formula, symmetry, system, expt., functional, remark, result
monoclinic Ta2SiGe3, "C2, no. 5", -, -, PBEsol, -, volume 15.6 Å³ per atom
tetragonal WAg7, "I4/mmm, no. 139", -, -, PBEsol, -, density of states within about 0.2 eV of the Fermi level 0.618 states/eV per atom
cubic titanium disulfide, -, -0.8% uniaxial strain along [001], -, ωB97X, -, calculated smallest direct gap 4.232 eV
tetragonal SrAl2SnO6, "P4/mmm, no. 123", -, -, SevenNet-l3i5 (machine-learned potential), without LO-TO splitting, highest zone-center phonon 794 cm⁻¹
trigonal Mg3Pd4In2, "P-3m1, no. 164", -, -, PBEsol, -, volume 16.7 Å³ per atom
LiZrNiIn, F-43m, -, -, r2SCAN, -, volume 15.7 Å³ per atom
orthorhombic Hf2AlO5, "Cmcm, no. 63", on the lattice of Ti2AlO5, -, SG4, -, calculated band gap 0.00 eV
tetragonal MnAl2, "P4/mmm, no. 123", on the lattice of MnGa2, -, SCAN, -, calculated band gap 0.00 eV
tetragonal Sr3TiSiO7, "I4mm, no. 107", -, -, r²SCAN+rVV10, -, calculated smallest direct gap 2.572 eV
tetragonal TaW4Ru4, "I4/mmm, no. 139", -, -, r²SCAN+rVV10, -, volume 15.2 Å³ per atom
NiSn, C2/m, -, -, PBEsol, -, density of states within about 0.2 eV of the Fermi level 0.350 states/eV per atom; shear modulus (Hill average) 61.49 GPa; Young's modulus (Hill average) 159.7 GPa; Poisson's ratio (Hill average) 0.298; longitudinal speed of sound in a polycrystal 4.846 km/s; transverse speed of sound in a polycrystal 2.597 km/s
Ti2V2CN3, Cmmm, -, -, PBEsol, -, formation energy -1.40 eV per atom
monoclinic NiPdPt6Ge4, "Pm, no. 6", -, -, HSE06, -, calculated band gap 0.00 eV
hexagonal lithium peroxide, -, started as P63/mmc, "optical gap 3.0 eV (powder, 295 K, UV/Vis diffuse reflectance)", MS2, -, calculated smallest direct gap 2.885 eV
rhombohedral SrPtCl6, "R-3m, no. 166", on the lattice of SrPtBr6, -, optB88-vdW, doubtful, hole mass (harmonic mean over directions) 4.129 m_e
rhombohedral lutetium oxyfluoride, "R-3m, no. 166", on the lattice of TbOF, -, PBEsol, doubtful, hole mass (harmonic mean over directions) 3.841 m_e